Calculated properties

crystal; space group; system; measured; theory; remark; result
alpha-BeH2; Ibam; -; -; vdW-DF2; -; bulk modulus K 24 GPa
rocksalt NaCl; -; -; electronic permittivity = 2.34; HSEsol; -; electronic part of the relative permittivity (εel) 2.44
IrO2; P42/mnm; -; -; BLYP; -; magnetization M 0.00 μ_B/atom
orthorhombic VIr; -; -; -; DFT (PBE); -; ΔEf -0.53 eV/atom
NaOsO3; Pnma; -; ordered moment = 1 μB (for Os, by neutrons and x-rays); revPBE+D3; -; spin moment of osmium 0.78 μB
RbClO3; R3m; -; a = 6.092, c = 8.173 Å (KBrO3 type); vdW-DF2; -; "cell parameter a 6.149 angstrom; length of lattice vector c 8.345 angstrom"
KF; Fm-3m; -; Debye temperature = 336 K (calorimetric, low-temperature limit); B3LYP; -; Debye temperature θD 332 K
Ag2WO4; Pnn2; -; Ag2WO4 (phase not stated): formation enthalpy = -221.2 kcal/mol (298 K); optB88-vdW; -; ΔEf -1.45 eV/atom
GdCd4O(BO3)3; Cm; -; -; r2SCANh; in its own antiferromagnetic order; magnetization M 0.00 μ_B/atom
Y-123 (Ba2YCu3O7); -; -; -; MS2; in its own antiferromagnetic order; magnetization M 0.00 μ_B/atom
Cs2W3O9(TeO3); P63; -; -; revPBE+D3; of the electrons alone, at long wavelengths; "refr. index 2.08; double refraction 0.173"
CdP4; P21/c; geometry: r2SCAN; band gap = 0.91 eV; CAM-B3LYP; -; calculated Eg (direct) 3.75 eV
Ba5Nb4O15; P-3m1; -; static permittivity = 40 (ceramic, at microwave frequencies); r2SCAN0; -; static dielectric constant ε0 64.8
antifluorite Li2Te; -; -; a = 6.504 Å (antifluorite); r2SCAN+D3; -; cell parameter a 6.441 angstrom
marcasite-type RuSb2; -; -; a = 5.951, b = 6.674, c = 3.179 Å (X-ray diffraction, on the paper's own axes); MS2; -; "cell parameter a 5.973 angstrom; lattice parameter b 6.701 angstrom; length of lattice vector c 3.173 angstrom"
Ca2Mg5Si8O22(OH)2; C2/m; -; -; r2SCAN0; -; calculated band gap Eg 8.15 eV